DFT results

Compound	Space group	Case	observed	Functional	Result
orthorhombic CoNiSi$_{2}$	Pmc2$_{1}$	P = 12 GPa	-	PBE	near-Fermi-level density of states (DOS, window half-width ≈ 0.2 eV) 0.323 states/eV per atom
CuSn3O4	P4mm	+3% biaxial strain in the (001) plane	-	rev-vdW-DF2	near-Fermi-level density of states (DOS, window half-width ≈ 0.2 eV) 0.258 states/eV per atom; total energy per atom referenced to zero strain 16.36 meV/atom; half-trace of the in-plane stress tensor (compression negative) 5.071 GPa
hcp Cu	P63/mmc	-	-	PBE+D3(BJ)	near-Fermi-level density of states (DOS, window half-width ≈ 0.2 eV) 0.327 states/eV per atom; avg. Fermi velocity v$_{F}$ 9.584 10⁵ m/s
Re$_{2}$SSe$_{3}$	-	sheet	-	LDA	near-Fermi-level density of states (DOS, window half-width ≈ 0.2 eV) 0.232 states/eV per atom
orthorhombic CoPt	Pmma	-	CoPt (CuAuI type, P4/mmm): ordered moment 1.6 μB (for Co, atomically ordered)	PBE	near-Fermi-level density of states (DOS, window half-width ≈ 0.2 eV) 1.022 states/eV per atom; avg. Fermi velocity v$_{F}$ 3.211 10⁵ m/s; spin polarisation in the vicinity of the Fermi level -58.91 %; largest local spin magnetic moment μ$_{spin}$ 1.918 μB
orthorhombic WTiO$_{4}$	Cmmm	sheared by +3% between the [010] and [100] axes	-	r2SCAN+D3(BJ)-ATM	near-Fermi-level density of states (DOS, window half-width ≈ 0.2 eV) 0.579 states/eV per atom
hexagonal Pt$_{6}$GeSi$_{2}$	P$\bar{6}$	-	-	r2SCAN	near-Fermi-level density of states (DOS, window half-width ≈ 0.2 eV) 0.191 states/eV per atom
body-centered cubic elemental silver	-	-	-	PBEsol	near-Fermi-level density of states (DOS, window half-width ≈ 0.2 eV) 0.279 states/eV per atom; avg. Fermi velocity v$_{F}$ 13.76 10⁵ m/s
rhombohedral Mg$_{2}$Sn$_{2}$As$_{3}$	R3m	-1% biaxial strain parallel to (10$\bar{1}$0)	-	PBE	near-Fermi-level density of states (DOS, window half-width ≈ 0.2 eV) 0.314 states/eV per atom; total energy per atom referenced to zero strain 1.095 meV/atom; half-trace of the in-plane stress tensor (compression negative) -0.770 GPa
monoclinic HfMoS$_{4}$	C2/m	-	-	rev-vdW-DF2	near-Fermi-level density of states (DOS, window half-width ≈ 0.2 eV) 0.606 states/eV per atom
Mn3Co4Ni	Amm2	-	-	PBE	near-Fermi-level density of states (DOS, window half-width ≈ 0.2 eV) 1.621 states/eV per atom
trigonal MnCdPI	P3m1	-	-	PBEsol	near-Fermi-level density of states (DOS, window half-width ≈ 0.2 eV) 0.503 states/eV per atom; avg. Fermi velocity v$_{F}$ 3.603 10⁵ m/s; spin polarisation in the vicinity of the Fermi level -21.00 %; largest local spin magnetic moment μ$_{spin}$ 3.687 μB
orthorhombic Fe$_{3}$Ni$_{3}$AlSb	Amm2	+1.5% biaxial strain parallel to (001), zero out-of-plane strain	-	PBEsol	near-Fermi-level density of states (DOS, window half-width ≈ 0.2 eV) 0.850 states/eV per atom; spin polarisation in the vicinity of the Fermi level -34.38 %; largest local spin magnetic moment μ$_{spin}$ 2.084 μB; total energy per atom referenced to zero strain 6.660 meV/atom; half-trace of the in-plane stress tensor (compression negative) 5.693 GPa
orthorhombic Ni$_{3}$Cu$_{3}$Sn$_{2}$	Pmm2	-1% biaxial strain parallel to (001)	-	PBE	near-Fermi-level density of states (DOS, window half-width ≈ 0.2 eV) 0.548 states/eV per atom; total energy per atom referenced to zero strain 1.548 meV/atom
orthorhombic TiVW	Imma	lattice parameters set to ZrVW values	-	LDA	near-Fermi-level density of states (DOS, window half-width ≈ 0.2 eV) 1.417 states/eV per atom
tetragonal Pb$_{2}$NbSnO$_{6}$	I4mm	-	-	LDA	near-Fermi-level density of states (DOS, window half-width ≈ 0.2 eV) 0.473 states/eV per atom
orthorhombic TaAg	Cmmm	-	-	PBE	near-Fermi-level density of states (DOS, window half-width ≈ 0.2 eV) 0.684 states/eV per atom; avg. Fermi velocity v$_{F}$ 5.589 10⁵ m/s
monoclinic NbMoTe$_{4}$	Cm	-	-	r2SCAN+rVV10+SOC	near-Fermi-level density of states (DOS, window half-width ≈ 0.2 eV) 0.537 states/eV per atom
B20 manganese monosilicide	-	-	ordered moment 0.4 μB (cubic B20, for Mn, 0 K)	revTPSS	near-Fermi-level density of states (DOS, window half-width ≈ 0.2 eV) 0.517 states/eV per atom; spin polarisation in the vicinity of the Fermi level -72.76 %; largest local spin magnetic moment μ$_{spin}$ 1.059 μB
tetragonal RuPd	P4/mmm	-	-	PBEsol	near-Fermi-level density of states (DOS, window half-width ≈ 0.2 eV) 1.478 states/eV per atom; avg. Fermi velocity v$_{F}$ 4.104 10⁵ m/s
orthorhombic FeCoB$_{2}$	Pmn2$_{1}$	[010] axis strained by +3%, remaining dimensions unchanged	-	PBEsol	near-Fermi-level density of states (DOS, window half-width ≈ 0.2 eV) 0.608 states/eV per atom; spin polarisation in the vicinity of the Fermi level -65.46 %; largest local spin magnetic moment μ$_{spin}$ 1.230 μB; tension-positive uniaxial stress 10.96 GPa
MoReS$_{4}$	-	sheet	-	LDA	near-Fermi-level density of states (DOS, window half-width ≈ 0.2 eV) 0.483 states/eV per atom
hexagonal WPF	P$\bar{6}$m2	-	-	r2SCAN+rVV10	near-Fermi-level density of states (DOS, window half-width ≈ 0.2 eV) 0.863 states/eV per atom
LaBi	Fm-3m	-	-	PBE	near-Fermi-level density of states (DOS, window half-width ≈ 0.2 eV) 0.141 states/eV per atom; avg. Fermi velocity v$_{F}$ 6.216 10⁵ m/s; arithmetic mean of the Voigt and Reuss shear moduli 27.33 GPa; VRH Young's modulus 69.06 GPa; elastic stiffness coefficient c$_{11}$ 119.0 GPa; elastic stiffness coefficient c$_{12}$ 13.52 GPa